Calculated properties

| Compound | Symmetry | experiment | Functional | Remark | Result |
|---|---|---|---|---|---|
| ilmenite NaBiO3 | R-3 | - | r2SCAN+D3 | - | enthalpy of formation -1.3 eV per atom |
| antifluorite Li2S | Fm-3m, #225 | - | r2SCAN | - | theoretical bandgap 3.9 eV |
| Ti4O7 | P-1 | - | r2SCAN+D4 | in its own antiferromagnetic order | net spin moment 0.0 μB/atom |
| CaTi2O4-type MgCr2O4 | - | MgCr2O4 (Fd-3m): volume = 10.32 Å³/atom (293 K, diffraction) | BEEF-vdW | - | volume per atom 10 Å^3/atom |
| beta-NiAl | - | shear modulus = 71.5 GPa (polycrystal, 295 K), Young's modulus = 190 GPa, Poisson's ratio = 0.313 (polycrystal, 295 K), C11 = 212 GPa, C12 = 143 GPa (B2, single crystal, 298 K) | BEEF-vdW | - | aggregate shear modulus 72.4 GPa; Young's modulus of a randomly oriented polycrystal 188 GPa; polycrystalline Poisson's ratio ν 0.300; stiffness matrix element C11 205 GPa; stiffness matrix element C12 133 GPa; stiffness matrix element C13 133 GPa |
| half-Heusler ZrNiSn | F-43m | - | PBE0 | - | enthalpy of formation -0.8 eV per atom |
| SiI4 | Pa-3, #205 | a = 12.01 Å (cubic) | r2SCAN+D4 | - | cell length a 12.016 Å |
| columbite CaNb2O6 | - | a = 14.94, b = 5.73, c = 5.22 Å (single crystal, single-crystal X-ray photographs, on the paper's own axes) | rVV10 | - | cell length a 15.089 Å; cell length b 5.853 Å; unit cell dimension c 5.267 Å |
| KYbSiS4 | P21, #4 | volume = 24.10 Å³/atom (298 K, diffraction) | rVV10 | - | volume per atom 24 Å^3/atom |
| 1T-CrTe2 | - | - | r2SCAN+rVV10, corrected for spin-orbit coupling | - | enthalpy of formation -0.4 eV per atom |
| RbFeMo2O8 | P-3m1, #164 | RbFeMo2O8 (P-3): ordered moment = 3.9 μB (for Fe, 2 K, neutron diffraction) | revTPSS | - | spin magnetic moment of Fe 3.84 μ_B |
| cubic perovskite BaZrO3 | - | a = 4.182 Å (cubic perovskite) | optB88-vdW | - | cell length a 4.216 Å |